Computed values

Compound & Symmetry & System & Theory & Result & experiment \\
\hline
Al₇P₄Sb₃ & R3 & - & BEEF-vdW & volume 24 Å3/atom & - \\
Ga₂BP₃ & P3m1 & uniaxial strain ∥ [0001]: -2.4% & LDA & calculated direct band gap 0.840 eV & - \\
Ga₂Al₂SbAs₃ & Pmm2 & +1.5% biaxial strain parallel to (001), zero out-of-plane strain & PBEsol & E_strain 4.878 meV per atom; average in-plane stress (σ_xx + σ_yy)/2 (tensile > 0) 2.083 GPa & - \\
NiFeCo₂Zr₈ & P422 & - & PBEsol & calculated VBM–CBM gap 0.0 eV & - \\
Fr2CuAgSO3 & Cm & - & HISS & direction-averaged hole mass m_h (harmonic mean) 2.030 m₀; max. Γ phonon freq. (computed cell) 647.5 cm-1 & - \\
Ta2Ni & Fmmm & - & r2SCAN & volume 15 Å3/atom & Ta2Ni (I4/mcm): volume 15.55 Å³/atom (diffraction) \\
rock-salt sodium bromide & - & [110], [001] shear strain component = +2.25% & TM & E_strain 0.542 meV per atom; τ 0.297 GPa & - \\
Zn₂AuSrGe & I4mm & - & PET-OMat-S (machine-learned potential) & elastic tensor component C44 24.38 GPa; VRH Poisson's ratio 0.338; v_L (polycrystal) 3.395 km/s; S-wave velocity of the polycrystalline material 1.680 km/s; Debye temperature from elastic constants 202.7 K & - \\